How well do first-principles methods describe La4Os6O19 (I23)?

Volume: calculated: GGA-PBEsol 12.65 Å³/atom; r²SCAN 12.77 Å³/atom | experiment: 12.78 Å³/atom (diffraction)